Simulation summary

FrKCl2 in R-3m, barium-for-potassium substitution, 1 in 7 by DD-RSH-CAM (remark: doubtful: the k-mesh, or the interpolation on it, may be too coarse) → calculated widest gap near the Fermi level 6.364 eV
AuI in Fddd by HSE12s → calculated widest gap near the Fermi level 2.690 eV, calculated gap between filled and empty levels 2.690 eV
La2ScFeO6 in P-1 by HISS (remark: not the ground state; doubtful) → calculated widest gap near the Fermi level 4.363 eV
YScAl2N4 in P2/m by SCAN → calculated widest gap near the Fermi level 1.027 eV, calculated gap between filled and empty levels 1.027 eV
LiAgCl2 in I-42d, sulfur-for-chlorine substitution, 1 in 16 by r2SCAN50 (remark: doubtful) → calculated widest gap near the Fermi level 4.689 eV
RbHgBiBr6 in P312, neutral interstitial argon atom, 27-atom cell by HSE06 → calculated widest gap near the Fermi level 3.412 eV, calculated gap between filled and empty levels 3.412 eV
HRhS2, free-standing 2D crystal by PBEsol → calculated widest gap near the Fermi level 0.633 eV, calculated gap between filled and empty levels 0.633 eV
WMo3Se6Te2 in Imm2 by PBE0 → calculated widest gap near the Fermi level 1.581 eV, calculated gap between filled and empty levels 1.581 eV
In4GaAl3N8 in Cm by HSE06 → calculated widest gap near the Fermi level 1.943 eV, calculated gap between filled and empty levels 1.943 eV
Ga4P3Sb in I-42m by r²SCAN → calculated widest gap near the Fermi level 1.251 eV, calculated gap between filled and empty levels 1.251 eV
Sc2In3AlN6 in P31m, arsenic-for-nitrogen substitution (next to 3 In and 1 Sc), 1 in 18 by HSE06 → calculated widest gap near the Fermi level 1.831 eV, calculated gap between filled and empty levels 1.831 eV
scheelite-type ScVO4 in I41/a, Cr substituting for V, 1 in 4 by GAM → calculated widest gap near the Fermi level 1.271 eV, calculated gap between filled and empty levels 0.117 eV [expt.: undoped ScVO4 (I41/amd): optical gap = 3.49 eV (77 K, lowest band of the luminescence excitation spectrum)]
CsNiC2N2Cl in I4/mmm, neutral Ni interstitial, 28-atom cell by HSE06 → calculated widest gap near the Fermi level 1.884 eV, calculated gap between filled and empty levels 1.884 eV, net spin moment of the cell 4 μB, largest spin moment on one atom 1.621 μB
CaTeO4 (calcium tellurate) in Pbcn, copper-for-calcium substitution, 1 in 8 by r2SCAN+D3(BJ) → calculated widest gap near the Fermi level 1.000 eV, calculated gap between filled and empty levels 0.934 eV
orthorhombic barium titanium oxide, ruthenium-for-titanium substitution, 1 in 6 by DD-RSH-CAM (remark: doubtful) → calculated widest gap near the Fermi level 2.277 eV, calculated gap between filled and empty levels 2.277 eV [expt.: undoped BaTiO3 (P4mm): band gap = 3.4 eV (bulk)]
ZnHfN2 in P3m1 by r²SCAN → calculated widest gap near the Fermi level 2.643 eV, calculated gap between filled and empty levels 2.643 eV